Simulation summary

1. Pt(111) bonded to corundum-type In2O3(0001): r2SCAN+rVV10 spacing 2.23 Å
2. Fm-3m LiBr(100) on I4/mmm BaO2(001): r2SCAN+rVV10 with HSE06 band edges valence offset (film less substrate) 0.284 eV, conduction offset (film less substrate) 2.56 eV
3. Mo0.5W0.5Se2/WS2 van der Waals heterostructure: r2SCAN+rVV10 with HSE06 band edges electron barrier from the lower sheet into the upper 0.114 eV
4. niobium nitride (NbN) (space group P-62m, no. 189): r2SCAN meta-GGA bulk modulus 300 GPa; vs observed: NbN (hexagonal epsilon-NbN, P63/mmc): bulk modulus 360 GPa (powder, synchrotron XRD in diamond-anvil cell)
5. La2O3(0001) [P-3m1]/SrSb2O6(11-20) [P-31m]: r2SCAN+rVV10 with HSE06 band edges valence offset (film less substrate) 1.42 eV, conduction offset (film less substrate) 1.84 eV
6. MoTe2/HfSe2 van der Waals heterostructure: r2SCAN+rVV10 binding energy 15.7 meV/Å², spacing 3.65 Å, interface dipole -0.125 eV
7. P63/mmc BN(0001) on P-3m1 HfS2(0001): r2SCAN+rVV10 work of separation 0.323 J/m², shortest distance across 3.27 Å, interface dipole -0.146 eV
8. LiF(100) [Fm-3m]/LiBr(100) [Fm-3m], lattice match 2: r2SCAN+rVV10 with HSE06 band edges valence offset (film less substrate) -3.38 eV, conduction offset (film less substrate) 2.33 eV
9. AlTaO4 (space group P2/c): HSE06 hybrid DFT calculated least direct gap 5.56 eV
10. Al(111) [Fm-3m]/Zn2PN3(100) [Cmc21]: r2SCAN+rVV10 (remark: this method failed a lab check: work of separation) work of separation 1.60 J/m²
11. Al(111) [Fm-3m]/Ca3VN3(010) [Cmcm]: r2SCAN+rVV10 shortest distance across 1.97 Å, interface dipole 2.68 eV
12. Ir(001) bonded to polar orthorhombic hafnia-type HfO2(100): r2SCAN+rVV10 with HSE06 band edges electron barrier 2.62 eV
13. Ba5As3Br (space group P63/mcm, no. 193): r2SCAN+rVV10 calculated least direct gap 0.70 eV
14. P42/mnm CrO2(100) on Fm-3m Al(111), fit 4: r2SCAN+rVV10 work of separation 3.82 J/m², shortest distance across 1.81 Å, contact potential 2.39 eV
15. BaF2(111) [Fm-3m]/Rb2S3(110) [Cmc21]: r2SCAN+rVV10 with HSE06 band edges valence offset (film less substrate) -4.73 eV, conduction offset (film less substrate) 1.71 eV
16. RbCl(100) [Fm-3m]/BaTiO3(100) [Amm2]: r2SCAN+rVV10 work of separation 0.404 J/m², shortest distance across 2.61 Å, interface dipole -0.861 eV
17. KF(100) [Fm-3m]/Mg3NF3(100) [Pm-3m]: r2SCAN+rVV10 work of separation 0.679 J/m², shortest distance across 2.04 Å, interface dipole -2.51 eV
18. interface between amorphous Si2Ta2O9 and GaN: r2SCAN with hybrid band edges (remark: a learned potential made the glass; this method failed a lab check: barrier for electrons) electron barrier 1.87 eV
19. Fm-3m MgSe(100) on P63mc MgTe(11-20): r2SCAN+rVV10 with HSE06 band edges valence offset (film less substrate) -0.134 eV, conduction offset (film less substrate) -0.710 eV
20. Sr(0001) [P63/mmc]/ScAl3(111) [Pm-3m]: r2SCAN+rVV10 work of separation 1.54 J/m², shortest distance across 3.13 Å, contact potential -1.65 eV
21. BaSe(100) [Fm-3m]/Mg2NF(001) [I41/amd]: r2SCAN+rVV10 with HSE06 band edges valence offset (film less substrate) -0.0212 eV, conduction offset (film less substrate) -1.03 eV
22. I41/a CaWO4(001) on Fd-3m Gd2Ti2O7(100): r2SCAN+rVV10 with HSE06 band edges (remark: 4f levels left out) valence offset (film less substrate) 0.590 eV, conduction offset (film less substrate) 1.68 eV
23. BaF2(111) [Fm-3m]/CaMg2As2(0001) [P-3m1]: r2SCAN+rVV10 with HSE06 band edges valence offset (film less substrate) -6.48 eV, conduction offset (film less substrate) 0.513 eV
24. Rh(111) [Fm-3m]/GaTe(20-1) [C2/m]: r2SCAN+rVV10 shortest distance across 2.58 Å, interface dipole 0.924 eV
25. Mo(100) [Im-3m]/YB4(001) [P4/mbm]: r2SCAN+rVV10 work of separation 5.57 J/m², shortest distance across 2.16 Å, contact potential -0.804 eV
26. Ru(10-10) [P63/mmc]/AlGaN2(010) [Pmc21] [wurtzite (10-10)], lattice match 2: r2SCAN+rVV10 (remark: this method failed a lab check: work of separation) work of separation 2.87 J/m²
27. W(110) [Im-3m]/TaB2(10-11) [P6/mmm]: r2SCAN+rVV10 work of separation 4.66 J/m², shortest distance across 2.32 Å, contact potential 0.618 eV
28. PbHg4Zn4Sn3O16 (space group P2, no. 3): r2SCAN meta-GGA energy of formation -1.24 eV/atom
29. Sc5Si3C (space group P63/mcm, no. 193): r2SCAN+rVV10 net moment 0.00 μB/atom
30. YZr4N2 (space group R-3m): r2SCAN meta-GGA energy of formation -1.10 eV/atom
31. MgTe(11-20) [P63mc]/TlCl(100) [Pm-3m]: r2SCAN+rVV10 work of separation 0.345 J/m², shortest distance across 2.47 Å, interface dipole 1.58 eV
32. Fm-3m CaO(100) on R-3m TlErS2(0001): r2SCAN+rVV10 work of separation 0.229 J/m², shortest distance across 3.20 Å, interface dipole -0.356 eV